With DFT (PBE), we obtain for a CrNbC2(11-20) slab (P-6m2, #187) (4.4 Å film) (remark: doubtful) a work function of 3.9 eV.

With DFT-LDA, we obtain for a rutile SnO2(100) slab (4.8 Å film) (remark: doubtful: it includes the strain energy of another functional's geometry) a surface energy of 1.5 J/m².

With PET-OMat-S (machine-learned potential), we obtain for PdNiGe2 (Pmn2_1, #31) (remark: without LO-TO splitting) a highest zone-center phonon frequency of 254 cm⁻¹.

Calculations on LiSrB3S6 (Cc) with r2SCAN meta-GGA yield a computed band gap of 3.3 eV.

Calculations on MnFeO3 (R3c, #161) with r2SCAN meta-GGA (remark: not the ground state) yield a volume of 10 Å³ per atom.

Calculations on TiGeO4 (Immm, #71) with DFT-LDA yield a mean distance from Ge to its 4 nearest neighbours of 1.839 Å.

With r2SCAN+D3(BJ), we obtain for BiTeI (P3m1) a formation energy of -0.5 eV per atom. Experimentally, it has a formation enthalpy of -82.58 kJ/mol (298 K, EMF data of Aliev and Babanly 2008).

Calculations on spinel Co2AlO4 with DFT (PBE) yield a volume of 10 Å³ per atom.

With DFT (PBE), we obtain for the Al_Si defect (site 1 of 2) in GeSi5N8 (I-4, #82) (1 in 10) a substitution energy of 0.9 eV.

With PET-OMAD-S (machine-learned potential), we obtain for HfZrNbN3 (Imm2, #44) a volume of 11 Å³ per atom.

Calculations on an Al(001) slab (4.0 Å film) with SCAN yield a computed band gap of 0.0 eV. Experimentally, bulk Al (Fm-3m) has a band gap of 0 eV (a metal, no gap).

With DFT (PBE), we obtain for Mg substituting for Li in LiSr2CoN2 (P42/mnm) (1 in 4) a lattice constant a of 5.404 Å, a lattice constant c of 7.413 Å, a mean distance from the doped site to its 2 nearest neighbours of 2.034 Å and a change in volume per atom of 1.292 %.

Calculations on a MoCo2B4(001) slab (Immm, #71) (18.5 Å film) with PET-OMat-S (machine-learned potential) yield a surface energy of 2.3 J/m².

Calculations on B substituting for Ge (site 2 of 2) in 4H-Ge (P63/mmc) (1 in 32) with PET-MAD-S 1.6 (machine-learned potential) yield a substitution energy of 0.8 eV.

With DFT (PBE), we obtain for a slab model of the (111) surface of CoSi2 (about 9 Å thick, with Fe for the outermost Si) a net magnetic moment of 0.7 μB per atom.

With SevenNet-l3i5 (machine-learned potential), we obtain for Cu2GaAlO4 (P-3m1, #164) (remark: without LO-TO splitting) a highest zone-center phonon frequency of 760 cm⁻¹.